{"compound": "AlCa2Si", "space_group": "Amm2, orthorhombic", "method": "HISS", "theoretical E_gap [eV]": 0.00}
{"compound": "1T-TiTe2", "space_group": "P-3m1", "method": "GW (G₀W₀@PBEsol)", "DOS within ~0.2 eV of EF [states/eV per atom]": 0.350, "⟨vF⟩ [10⁵ m/s]": 4.129}
{"compound": "YCo4Ga", "space_group": "F-43m", "system": "-3% uniaxial strain along [001]", "method": "AM05", "magnetic moment per atom [μ_B/atom]": 0.75, "experiment": "unstrained YCo4Ga (alloy, P6/mmm): saturation moment per atom = 0.7167 μB (4 K, magnetisation to 9 T)"}
{"compound": "WNb", "space_group": "Cmmm, orthorhombic", "method": "HSE06", "DOS within ~0.2 eV of EF [states/eV per atom]": 0.617, "⟨vF⟩ [10⁵ m/s]": 7.585}
{"compound": "CuAgCaSi2", "space_group": "I-4m2, tetragonal", "system": "at 4.5 gigapascals", "method": "PBEsol", "DOS within ~0.2 eV of EF [states/eV per atom]": 0.270}
{"compound": "Sr2Br3Cl", "space_group": "P-4m2, tetragonal", "method": "PBEsol", "hole effective mass mh* harmonically averaged over directions [m₀]": 0.859, "Voigt–Reuss–Hill shear modulus [GPa]": 10.77, "polycrystalline Young's modulus (Hill) [GPa]": 29.15, "ω_max(Γ) of the simulation cell [cm^-1]": 150.0, "ΔE_mix vs. Fm-3m SrCl2 and Fm-3m SrBr2 [meV/atom]": 11.03, "ν (Hill average)": 0.353}
{"compound": "Ra2YMoO6", "space_group": "Fm-3m", "method": "r2SCAN-L", "volume [Å³/atom]": 15.3}
{"compound": "GaAlMgO4", "space_group": "Cmc2_1, orthorhombic", "method": "PBE0-1/3", "theoretical E_gap [eV]": 7.49}
{"compound": "Cu2Zr2Si2AsP", "space_group": "P4mm, tetragonal", "method": "HSE06", "second-order elastic constant C33 [GPa]": 207.4, "second-order elastic constant C44 [GPa]": 95.39, "ν (Hill average)": 0.223, "polycrystalline longitudinal sound velocity [km/s]": 6.504, "aggregate shear-wave velocity VS [km/s]": 3.885, "Debye temperature ΘD from the average sound velocity [K]": 511.9}
{"compound": "VZn2AcN4", "space_group": "I-42m, tetragonal", "method": "PBEsol", "theoretical E_gap [eV]": 1.08}
{"compound": "ScTiPt2", "space_group": "P4/mmm", "method": "r2SCAN+rVV10", "formation energy from the elements [eV/atom]": -1.07}
{"compound": "Li2La2Mg2Si3Ge", "space_group": "C2, monoclinic", "method": "vdW-DF-cx", "DOS within ~0.2 eV of EF [states/eV per atom]": 0.498}
{"compound": "PdRb2Cl2FBr", "space_group": "Amm2, orthorhombic", "method": "HSE06", "crystallographic density Dx [g/cm^3]": 3.404, "⟨dNN⟩ [angstrom]": 2.446, "unit-cell parameter a [angstrom]": 4.224, "unit-cell parameter b [angstrom]": 9.841, "c [angstrom]": 10.49, "nearest-neighbor distance averaged over F atoms [angstrom]": 2.031}
{"compound": "BiNbO5", "space_group": "P4/n, tetragonal", "method": "HSE06", "theoretical E_gap [eV]": 1.77}
{"compound": "MoNbSi", "space_group": "P-62m, hexagonal", "method": "MS2", "formation energy from the elements [eV/atom]": -0.49}
{"compound": "Sr6S5Se", "space_group": "C2/m, monoclinic", "system": "+0.75% isotropic strain within the (001) plane", "method": "HSE06", "theoretical minimum vertical band gap [eV]": 3.814, "strain energy per atom [meV/atom]": 0.909, "average in-plane stress (tensile positive) [GPa]": 0.687}
{"compound": "CdScCsCl6", "space_group": "P312, trigonal", "method": "GAM", "ε∞ (isotropic average)": 2.688, "zero-frequency electronic refractive index (directional average)": 1.639, "double refraction (ne − no)": -0.105}
{"compound": "NiAs-type SnIr", "space_group": "P6_3/mmc, hexagonal", "system": "at 3 gigapascals", "method": "GAM", "remark": "without LO-TO splitting", "maximum zone-center phonon frequency (no LO-TO splitting) [cm^-1]": 166}
{"compound": "Li4K2PSb", "space_group": "Pmm2, orthorhombic", "method": "PBEsol+D4", "theoretical E_gap [eV]": 0.80}
{"compound": "InAlPBi", "space_group": "P222_1, orthorhombic", "method": "PET-OMAD-S (machine-learned potential)", "remark": "without LO-TO splitting", "maximum zone-center phonon frequency (no LO-TO splitting) [cm^-1]": 370}
{"compound": "CaPbF4", "space_group": "I4_1/amd, tetragonal", "method": "PET-MAD-S 1.6 (machine-learned potential)", "lowest ω_opt(Γ) (< 0 if imaginary) [cm^-1]": 81.52}
{"compound": "Ba2SiO4", "space_group": "Fddd, orthorhombic", "method": "PBEsol", "lowest ω_opt(Γ) (< 0 if imaginary) [cm^-1]": 35.38, "ε∞ (isotropic average)": 3.387, "zero-frequency electronic refractive index (directional average)": 1.840, "experiment": "Ba2SiO4 (Pnma): refractive index = 1.83 (at 589 nm, greatest principal value)"}
{"compound": "SnAgLa", "space_group": "P6_3mc, hexagonal", "method": "r2SCAN", "remark": "without LO-TO splitting", "maximum zone-center phonon frequency (no LO-TO splitting) [cm^-1]": 153}
{"compound": "Pb3SiCl2", "space_group": "C2/m, monoclinic", "method": "PBEsol", "remark": "doubtful: it relaxed to a cell whose proportions differ from the given one's by over 8%", "DOS within ~0.4 eV of EF [states/eV per atom]": 0.220, "ω_max(Γ) of the simulation cell [cm^-1]": 301.6}
{"compound": "AlCoGe", "space_group": "P4/nmm, tetragonal", "method": "PBEsol", "remark": "without LO-TO splitting", "maximum zone-center phonon frequency (no LO-TO splitting) [cm^-1]": 361}
{"compound": "PtPd3Nb2Ti6", "space_group": "I4mm, tetragonal", "method": "optB88-vdW", "remark": "doubtful: it includes the strain energy of another functional's geometry", "formation energy from the elements [eV/atom]": -0.45}
{"compound": "CrAl4", "space_group": "Im-3m", "method": "LDA", "remark": "without LO-TO splitting", "maximum zone-center phonon frequency (no LO-TO splitting) [cm^-1]": 430}
{"compound": "HgP2", "space_group": "Pna2_1, orthorhombic", "method": "MS-PBEl", "formation energy from the elements [eV/atom]": 0.02}
{"compound": "CdMgSTe", "space_group": "R3m, rhombohedral", "system": "+2% isotropic strain within the (0001) plane", "method": "PBEsol on HSE06 bands+SOC", "remark": "doubtful", "isotropic average of the electron mobility at T = 300 K [cm²/(V s)]": 330.7, "electron mobility at 300 K averaged over directions in the strained plane [cm²/(V s)]": 321.6, "electron mobility μ⊥ (perpendicular to the strained plane, T = 300 K) [cm²/(V s)]": 348.8, "Tr(μh)/3 at T = 300 K [cm²/(V s)]": 83.58, "300 K average hole mobility in the plane of the applied strain [cm²/(V s)]": 121.2, "300 K hole mobility in the direction normal to the strained plane [cm²/(V s)]": 8.240}
{"compound": "Hf3ZrCN3", "space_group": "Amm2, orthorhombic", "method": "PET-OMAD-S (machine-learned potential)", "remark": "without LO-TO splitting", "maximum zone-center phonon frequency (no LO-TO splitting) [cm^-1]": 640}
{"compound": "AgCsF2", "space_group": "R-3m, rhombohedral", "method": "LDA", "volume [Å³/atom]": 26.2}
{"compound": "In3Mg2", "space_group": "R-3m, rhombohedral", "method": "PBEsol", "volume [Å³/atom]": 23.4}